Calculated properties

MnP-type VS, +0.5% biaxial strain in the (001) plane; r²SCAN; volume 13.6 Å³/atom; vs experiment: unstrained VS (Pnma): volume 14.11 Å³/atom (diffraction)
Ag3NbS3Se (R3m); r2SCAN+SOC; formation energy -0.56 eV/atom
Cu₂SnGaP₄ (I4̄); r²SCAN; density 4.605 g/cm³; mean distance to the nearest neighbour 2.301 Å; lattice constant a 5.432 Å; lattice constant c 10.74 Å; mean distance from the Ga site to its 4 nearest neighbours 2.358 Å
Sn2SiGe2 (Cm); PET-OMat-S (machine-learned potential); formation energy 0.09 eV/atom
MgGa₂ (C2/c); r²SCAN; density of states within about 0.2 eV of the Fermi level 0.364 states/eV per atom; Drude plasma energy (mean over directions) 8.134 eV; resistivity times mean free path, ρλ (mean over directions) 8.664 10⁻¹⁶ Ω m²
K₂SnNbO₆ (Fm3̄m); PET-OMAD-S (machine-learned potential); shear modulus (Hill average) 78.02 GPa; Young's modulus (Hill average) 199.4 GPa; elastic constant C11 307.6 GPa; elastic constant C12 70.79 GPa; elastic constant C44 58.65 GPa; Poisson's ratio (Hill average) 0.278
Ti₂AlC (R3m); r²SCAN; density 4.033 g/cm³; mean distance to the nearest neighbour 2.297 Å; lattice constant a 3.050 Å; lattice constant c 20.66 Å; shortest distance from Al to another atom 2.894 Å; vs experiment: Ti2AlC (P63/mmc): density 4.11 g/cm³ (theoretical density from lattice parameters)
TiZr₂Pt (Ama2); PET-OMAD-S (machine-learned potential); lowest optical phonon at the zone centre (negative if imaginary) 98.38 cm⁻¹
Hf₂GaC (P6₃/mmc); HSE06 (remark: without LO-TO splitting); highest zone-center phonon frequency 615 cm-1
SrRuP (P4/nmm), -0.8% biaxial strain in the (001) plane; PBEsol; lowest optical phonon at the zone centre (negative if imaginary) 85.60 cm⁻¹
RuTiAl (I4mm); rev-vdW-DF2; net magnetic moment 0.23 μB/atom
Ga₇P₂As₅ (R3m); PBEsol; hole mass (harmonic mean over directions) 0.112 m_e; shear modulus (Hill average) 45.83 GPa; Young's modulus (Hill average) 113.8 GPa; elastic constant C11 142.2 GPa; elastic constant C12 43.11 GPa
Zn3WN4 (I-42m); r2SCAN+D3(BJ)+SOC (remark: doubtful); hole mass (harmonic mean over directions) 0.832 m_e
TiAl₅ (Cm); GAM; volume 15.5 Å³/atom
ordered AlAs₀.₅Sb₀.₅ (P4̄m2), -1% uniaxial strain along [110]; GAM; calculated smallest direct gap 0.743 eV
Ti₃VC₂Si₂ (P3m1); MACE-MPA-0 (machine-learned potential) (remark: without LO-TO splitting); highest zone-center phonon frequency 581 cm-1
Cr₂Tl (I4/mmm); r²SCAN; density of states within about 0.2 eV of the Fermi level 0.797 states/eV per atom; mean Fermi velocity 3.450 10⁵ m/s
Fr₃LaF₆ (I4/m); PET-MAD-S 1.6+D3(BJ) (machine-learned potential); elastic constant C11 35.14 GPa; elastic constant C12 23.26 GPa; elastic constant C13 14.29 GPa; elastic constant C33 64.56 GPa; elastic constant C44 -67.13 GPa
ordered CdS₀.₂Se₀.₈ (I4̄); r²SCAN; lattice constant a 9.615 Å; lattice constant c 6.082 Å; density 5.376 g/cm³; mean distance to the nearest neighbour 2.602 Å
TaW4 (I4/mmm); PET-OMAD-S (machine-learned potential); formation energy -0.05 eV/atom
Ta₂NbC₃ (Amm2); HSE06; density of states within about 0.4 eV of the Fermi level 0.572 states/eV per atom
CsAgSi₂ (P4₂/mmc); r²SCAN (remark: doubtful); hole mass (harmonic mean over directions) 0.745 m_e
HfZrSb (C2/c); HSE06; density of states within about 0.4 eV of the Fermi level 0.492 states/eV per atom; energy of mixing from Zr2Sb and Hf2Sb in the I4/mmm structure -3.563 meV/atom
ordered Ga₂Al₀.₅In₀.₅NAs₂ (P1); r²SCAN; calculated band gap 0.00 eV